1. nickel monoaluminide (NiAl) (C2/m), +2% (010) biaxial strain, out-of-plane dimension fixed: EAM (force field) strain-induced change in total energy 11.57 meV/atom, avg. in-plane stress (+ = tension) 7.272 GPa
2. Cd2Hg2Se3Te (Pm), sheared by +2.25% between the [100] and [001] axes: PBEsol mean nearest-neighbor separation 2.666 Å, min. Se–1NN distance 2.634 Å, first-shell Se bond distance (max.) 2.666 Å
3. NbSnSe4, freestanding sheet: PBEsol density of states N(E) averaged over approximately EF ± 0.2 eV 0.432 states/eV per atom
4. BaHfGe2Cl (Cc), +2.4% axial strain along [100] at fixed cross-section: PET-MAD-S 1.6 (machine-learned potential) strain-induced change in total energy 3.135 meV/atom, uniaxial stress σ (positive in tension) 1.584 GPa
5. Zr3NbC4 (R-3m), ε_biax = +1% in the (0001) plane: PBEsol density of states N(E) averaged over approximately EF ± 0.2 eV 0.274 states/eV per atom, strain-induced change in total energy 3.853 meV/atom, avg. in-plane stress (+ = tension) 5.140 GPa
6. Ga2AsBi (P-4m2), ε_biax = -1.5% in the (110) plane: AM05 (remark: without LO-TO splitting) highest optical phonon frequency at Γ 231 cm-1
7. Cs2HgTe (Fm-3m): PBEsol (remark: without LO-TO splitting) highest optical phonon frequency at Γ 74 cm-1
8. beta-tungsten disilicide: WC volume per atom 13.4 Å³ per atom; vs lab value: WSi2 (I4/mmm): volume 13.48 Å³/atom (diffraction)
9. GaBAs2 (P-4m2): r2SCAN Debye temperature derived from elastic moduli 466.4 K
10. omeiite (OsAs2), ε_biax = +1% in the (010) plane: MACE-MPA-0 (machine-learned potential) lowest ω_opt(Γ) (< 0 if imaginary) 114.6 cm-1
11. ScInGa2O6 (R3): MACE-MPA-0 (machine-learned potential) (remark: without LO-TO splitting) highest optical phonon frequency at Γ 613 cm-1
12. Y3AlO6 (Cm), +2.4% (001) biaxial strain, out-of-plane dimension fixed: PBEsol strain-induced change in total energy 8.988 meV/atom, avg. in-plane stress (+ = tension) 4.066 GPa